DFT (r2SCAN) gives a (010)-oriented ordered Cd0.25Zn0.75O surface (space group Pmn21) (Zn2O2 termination above O, from the bulk band edges) an electron affinity (EA) of 5.5 eV. DFT (r2SCAN) gives a (100)-oriented AlTl2F5 surface (space group Cmcm) (a half-occupied layer of Tl termination above F, from the bulk band edges) an electron affinity (EA) of 2.0 eV. DFT (r2SCAN) predicts that a (10-10)-oriented NbNaS2 surface (space group P63/mmc) (S termination above NaNb, from the bulk band edges) has an electron affinity (EA) of 3.6 eV. DFT (r2SCAN) predicts that a (101)-oriented ZnBaPF surface (space group P4/nmm) (P termination above ZnF, from the bulk band edges) has an electron affinity (EA) of 3.6 eV. hybrid DFT (HSE06) predicts that a (2-1-13)-oriented Ti7Ca2O16 surface (space group R-3) (5 O termination above 3 O, from the bulk band edges) has an electron affinity (EA) of 3.7 eV. hybrid DFT (HSE06) predicts that a (210)-oriented rock-salt lead selenide surface (space group Fm-3m) (PbSe termination above PbSe, from the bulk band edges) has an electron affinity (EA) of 3.9 eV. As measured, PbSe (Fm-3m) has an electron affinity of 4.2 eV. hybrid DFT (HSE06) gives a (001)-oriented Ba5Ru2O11 surface (space group C2/c) (a half-occupied layer of O termination above Ba and O, from the bulk band edges) an electron affinity (EA) of 1.2 eV. DFT (r2SCAN) gives the (100) surface of orthorhombic BaSi2 (space group Pnma) (ending in Ba over Si, Ba and 3 Si, from the bulk band edges) an electron affinity (EA) of 2.4 eV. In the lab, BaSi2 (Pnma) shows an electron affinity of 3.2 eV (film). hybrid DFT (HSE06) predicts that a (001)-oriented ordered Hf0.75Zr0.25O2 surface (space group I-42m) (2 O termination above HfZr, from the bulk band edges) has an electron affinity (EA) of 2.8 eV. hybrid DFT (HSE06) predicts that a (010)-oriented TaFeBa4O8 surface (space group Cmmm) (Ba2O2 termination above FeTaO4, from the bulk band edges) has an electron affinity (EA) of 0.6 eV. DFT (r2SCAN) predicts that a (01-12)-oriented Cs3B12H12Br surface (space group R-3m) (a half-occupied layer of Cs termination above 2 H, from the bulk band edges) has an electron affinity (EA) of 0.2 eV. hybrid DFT (HSE06) predicts that a (001)-oriented BiLaSrBaO6 surface (space group P-1) (2 O termination above LaBi, from the bulk band edges) has an electron affinity (EA) of 2.5 eV.